[PBEsol] Ag₃Ni₁₂Fe in #123: lowest optical phonon at the zone centre (negative if imaginary) = 74.95 cm⁻¹
[PBEsol] AlScLa₂O₆ in #87: hole mass (harmonic mean over directions) = 1.019 m_e, median energy of the optical transitions = 8.197 eV
[HSE06] Pd₆Ca₂B in #225 (remark: doubtful: it includes the strain energy of another functional's geometry): formation energy = -0.81 eV per atom
[r²SCAN] PdCu4 in Immm: lattice constant a = 2.670 Å, lattice constant b = 3.488 Å, lattice constant c = 13.11 Å, density = 9.812 g/cm³, mean distance to the nearest neighbour = 2.526 Å
[LDA] dehydroxylated pyrophyllite (Al2Si4O11) in P-1 (remark: doubtful: it includes the strain energy of another functional's geometry): formation energy = -3.29 eV per atom
[r²SCAN] InAl5As4P2 in P3m1: elastic constant C33 = 162.9 GPa, elastic constant C44 = 34.90 GPa, Poisson's ratio (Hill average) = 0.265, Vickers hardness (empirical estimate) = 6.464 GPa, longitudinal speed of sound in a polycrystal = 6.025 km/s, transverse speed of sound in a polycrystal = 3.405 km/s
[vdW-DF-cx] CdPb₃S₂Se₂ in #160, (112̄0)-plane biaxial strain: -2.25%, cell clamped out of plane: hole mass (harmonic mean over directions) = 0.229 m_e, energy relative to the unstrained cell = 11.86 meV/atom, mean in-plane stress, positive in tension = -3.425 GPa
[r²SCAN] CO₂ in #136, P41212 before optimization (remark: doubtful: it includes the strain energy of another functional's geometry): energy relative to the R-3c structure = -1.28 meV/atom
[GFN1-xTB (tight binding)] Pb₇SnSe₄Te₄ in #6, (010)-plane biaxial strain: -2.4%, cell clamped out of plane: energy relative to the unstrained cell = 21.29 meV/atom, mean in-plane stress, positive in tension = -5.313 GPa
[r²SCAN] Sn5Pb4Si3 in P3m1, +1.5% biaxial strain in the (11-20) plane: density of states within about 0.4 eV of the Fermi level = 0.212 states/eV per atom, energy relative to the unstrained cell = 3.963 meV/atom, mean in-plane stress, positive in tension = 1.246 GPa
[HSE06] BaSrCaFeO6 in I-4m2 (remark: doubtful: the run may have ended in a false, metastable or unconverged electronic or spin state): density of states within about 0.4 eV of the Fermi level = 0.240 states/eV per atom, spin polarisation near the Fermi level = -99.31 %
[PBEsol] PtRh₅ in #65: elastic Debye temperature = 466.7 K
[rVV10] C2H5F6N2As in P21/c: lowest optical phonon at the zone centre (negative if imaginary) = 33.88 cm⁻¹
[MACE-MPA-0 (machine-learned potential)] Zr4HgC2Bi in P-6m2: volume = 18.4 Å³ per atom
[MACE-MPA-0 (machine-learned potential)] CrFePt6 in P4/mmm, -1.6% biaxial strain in the (110) plane: energy relative to the unstrained cell = 8.378 meV/atom, mean in-plane stress, positive in tension = -5.806 GPa
[HSE06] ZnPb₄Se₂Te₃ in #107: density = 7.710 g/cm³, mean distance to the nearest neighbour = 2.912 Å, lattice constant a = 4.454 Å, lattice constant c = 31.16 Å, mean distance from the Zn site to its 6 nearest neighbours = 3.009 Å
[PBEsol] Co₂VNb₃Si₄ in #5: volume = 13.5 Å³ per atom
[AM05] CuAgSr₂S₂F₂ in #115: formation energy = -2.19 eV per atom
[PBEsol] Pb3SrTa2O9 in P-3m1: formation energy = -2.23 eV per atom
[PET-OMat-S (machine-learned potential)] Mo₃HfC₂N₂ in #166: lowest optical phonon at the zone centre (negative if imaginary) = -89.90 cm⁻¹
[HSE12s] Ga₄NiCo₂Ir in #166 (remark: doubtful): volume = 13.1 Å³ per atom
[PBEsol] Cu₃I₂ClBr₆ in #12: formation energy = -0.28 eV per atom
[r2SCAN+D3(BJ)] Sn₂CuO₃ in #99, uniaxially strained by +1.5% along [110]: lattice constant a = 3.827 Å, lattice constant c = 13.13 Å, density = 6.026 g/cm³, mean distance to the nearest neighbour = 2.085 Å, shortest distance from Sn to its first shell of neighbours = 2.203 Å, longest distance from Sn to its first shell of neighbours = 2.244 Å
[PET-OMAD-S (machine-learned potential)] Al₃Ga₅Sb₈ in #38: formation energy = -0.12 eV per atom
[r2SCAN+D3(BJ)] C₆H₁₂AgN₂O₈ in #2: calculated band gap = 0.00 eV
[PET-MAD-S 1.6+D3(BJ) (machine-learned potential)] MgCdHgTe3 in C2221 (remark: without LO-TO splitting): highest zone-center phonon frequency = 264 cm⁻¹
[r²SCAN] hcp Ti, -0.5% (112̄0) biaxial strain: volume = 17.2 Å³ per atom [measured: unstrained Ti (P63/mmc): volume 17.66 Å³/atom (diffraction)]
[LAK] Cd₅SSe₃Te in #107 (remark: doubtful: it includes the strain energy of another functional's geometry): formation energy = -0.59 eV per atom
[PET-OMat-S (machine-learned potential)] Ni₂TiLaGe₂ in #164: elastic constant C44 = 50.44 GPa, Poisson's ratio (Hill average) = 0.282, longitudinal speed of sound in a polycrystal = 4.995 km/s, transverse speed of sound in a polycrystal = 2.754 km/s, elastic Debye temperature = 351.8 K
[r²SCAN] Ir₆Ge₂Si in #189: calculated band gap = 0.00 eV
[OFR2] AlZn₂LiO₄ in #121: calculated smallest direct gap = 2.512 eV
[PBEsol] AuRbSe in #63, +1% (001) biaxial strain: mean electronic relative permittivity = 4.824, long-wavelength refractive index (mean over directions) = 2.196